First-principles data

At the PBE+D3 level, trigonal ordered CdS0.5Se0.5 (#156) shows a hole mass (harmonic mean over directions) of 0.250 m_e.

At the r2SCAN meta-GGA level, orthorhombic AgMg2GaSe4 (#31) (biaxial ε∥ = +2.4%, (010) plane) shows an electron effective mass of 0.17 electron masses.

According to rev-vdW-DF2, hexagonal Ga2SbCl (#187) has a lattice constant a of 3.657 Å, a lattice constant c of 19.64 Å, a density of 4.332 g/cm³, a mean distance to the nearest neighbour of 2.618 Å, a shortest distance from Cl to its first shell of neighbours of 2.643 Å and a longest distance from Cl to its first shell of neighbours of 2.643 Å.

At the DFT (PBEsol) level, rhombohedral ordered Sn0.3Ge0.6Si0.1 (#160) (biaxial ε∥ = +0.5%, (0001) plane) shows a density of states within about 0.2 eV of the Fermi level of 0.053 states/eV per atom, an energy relative to the unstrained cell of 0.428 meV/atom and a mean in-plane stress, positive in tension of 0.661 GPa.

At the EAM (force field) level, rhombohedral CuAl5 (#167) shows a volume of 16.0 Å³ per atom.

At the DFT (PBEsol) level, tetragonal HfWO4 (#123) shows a density of states within about 0.2 eV of the Fermi level of 0.697 states/eV per atom.

According to r2SCAN meta-GGA, tetragonal LaIrSi3 (#107) (biaxial ε∥ = -2%, (001) plane) has a density of states within about 0.2 eV of the Fermi level of 0.288 states/eV per atom, an energy relative to the unstrained cell of 10.95 meV/atom and a mean in-plane stress, positive in tension of -4.981 GPa.

At the r2SCAN meta-GGA level, monoclinic TiGeSiO6 (#3) (-2% strain applied along the [010] axis) shows a lattice constant a of 5.318 Å, a lattice constant b of 5.812 Å, a lattice constant c of 5.467 Å, a density of 2.721 g/cm³, a mean distance to the nearest neighbour of 1.675 Å and a shortest distance from Si to its first shell of neighbours of 1.612 Å.

According to DFT (PBEsol), rhombohedral InGaNAs (#160) (remark: doubtful) has a density of states within about 0.2 eV of the Fermi level of 0.321 states/eV per atom and a mean Fermi velocity of 3.708 10⁵ m/s.

At the DFT (PBE) level, monoclinic GdGa3O6 (#8) shows a formation energy of -2.18 eV per atom.

According to PBE+D3(BJ), B3 AlAs (+3% strain applied along the [001] axis) has a static dielectric constant of 11.4. Measurements on unstrained AlAs (F-43m) find a static permittivity of 10.06 (300 K, derived from the measured refractive index).

At the DFT (PBE) level, monoclinic In2Au2O3Te3 (#5) shows a volume of 23.0 Å³ per atom.